## K4CdAsP [R3m]
r²SCAN results
bulk elastic modulus: 17 GPa

## Hf2TaNb2CN4 [Cm]
GGA-PBEsol results
calculated density: 11.96 g/cc
⟨d_NN⟩: 2.173 angstrom
unit-cell parameter a: 10.44 angstrom
b: 3.133 angstrom
lattice parameter c: 7.718 angstrom
lattice angle β of the conventional cell: 119.5 °

## Li2VO3 [Cc], (010)-oriented surface, film 4.2 angstroms in thickness
r²SCAN results
electron affinity: 2.64 eV

## Hf4CP4 [I4/mmm], (100)-oriented surface, film 4.5 angstroms in thickness
GGA-PBEsol results
E_surf: 0.89 J/m²

## zircon-type bismuth vanadium tetraoxide
GGA-PBE results
unit-cell parameter a: 7.394 angstrom
lattice parameter c: 6.477 angstrom
calculated density: 6.076 g/cc
⟨d_NN⟩: 1.844 angstrom
shortest interatomic distance: 1.730 angstrom
observed: a = 7.307, c = 6.466 Å, density 6.25 g/cm³ (dreyerite, X-ray)

## Mo6IrPt [Pm-3], Cu_Pt center, 1 out of 4
GGA-PBEsol results
electronic DOS in a window of about ±0.4 eV centered on the Fermi energy: 1.008 states/eV per atom

## Ga5AlAs6 [P3m1], neutral Vac_Ga center (site 2 of 5), 36-atom supercell, referenced to the pure elements
r²SCAN results
formation enthalpy: 3.79 eV

## Cd2Hg2SeTe3 [P3m1], (11-20)-oriented surface, film 11.3 angstroms in thickness
AM05 results
ionisation energy: 5.20 eV

## HfZrN2 [R-3m], (10-10)-oriented surface, film 5.5 angstroms in thickness
r²SCAN results
electronic DOS in a window of about ±0.2 eV centered on the Fermi energy: 0.360 states/eV per atom

## Sc2Al3InN6 [P1]
GGA-PBE results
average distance from Al to its 4 nearest neighbors: 1.930 angstrom

## Mg5ZnO6 [C2/m], Au_Mg center (site 3 of 3), 20% Au doping
r²SCAN results
calculated largest energy gap near the Fermi level: 0.975 eV
calculated HOMO-LUMO gap: 0.000 eV

## WSSe [P-3m1], sheet, 3L
r²SCAN+rVV10 results
remark: doubtful
ionisation energy: 5.25 eV